Calculated properties

Crystal, Symmetry, lab value, Functional, Result
Ag₂PdCr₂S₆, #12, -, r²SCAN, max. atomic-sphere spin moment ms 2.66 μ_B
rhodochrosite (MnCO3), R-3c, "ordered moment = 5 μB (calcite, for Mn)", r2SCAN+U, max. atomic-sphere spin moment ms 4.31 μ_B; splitting between spin-up and spin-down bands averaged over the top 1 eV of filled states 0.014 eV; average spin splitting within 1 eV above the conduction band minimum 0.015 eV; stabilization energy of the best altermagnetic state over the best competing magnetic state 3.5 meV per magnetic atom
Mg₂FeIr₅B₂, #127, -, r²SCAN, max. atomic-sphere spin moment ms 3.26 μ_B; stabilization energy of the best altermagnetic state over the best competing magnetic state -19 meV per magnetic atom
Co₄GeN, #15, -, r²SCAN, max. atomic-sphere spin moment ms 1.23 μ_B; stabilization energy of the best altermagnetic state over the best competing magnetic state -72 meV per magnetic atom
MnP-type FeP, Pnma, "ordered moment = 0.46 μB (MnP-type orthorhombic, helimagnetic, for Fe, neutron diffraction)", r²SCAN, max. atomic-sphere spin moment ms 1.17 μ_B; stabilization energy of the best altermagnetic state over the best competing magnetic state -38 meV per magnetic atom
LaMoO₄, #125, -, r2SCAN+U, max. atomic-sphere spin moment ms 0.47 μ_B
MnRu2Zn, P4/mmm, -, r²SCAN, max. atomic-sphere spin moment ms 3.16 μ_B
CaMg₁₄VO₁₆, #47, -, r2SCAN+U, max. atomic-sphere spin moment ms 2.15 μ_B
NpCu₄Al₈, #139, -, r²SCAN, max. atomic-sphere spin moment ms 3.68 μ_B
FrAmTe₄, #125, -, r2SCAN+rVV10, max. atomic-sphere spin moment ms 6.36 μ_B
Ruddlesden-Popper SrGd₂Al₂O₇, -, -, r²SCAN, max. atomic-sphere spin moment ms 6.85 μ_B
MnAgAuGa, #115, -, r²SCAN, max. atomic-sphere spin moment ms 4.17 μ_B
Mn₃Rh₃Pt₂, #65, -, r²SCAN, max. atomic-sphere spin moment ms 3.88 μ_B
CoPd₃Cu₂, #123, -, r²SCAN, max. atomic-sphere spin moment ms 2.26 μ_B
Ca₃FeN₃, #63, -, r²SCAN, max. atomic-sphere spin moment ms 2.17 μ_B
CuMnF₆, #2, -, r2SCAN+U, max. atomic-sphere spin moment ms 2.51 μ_B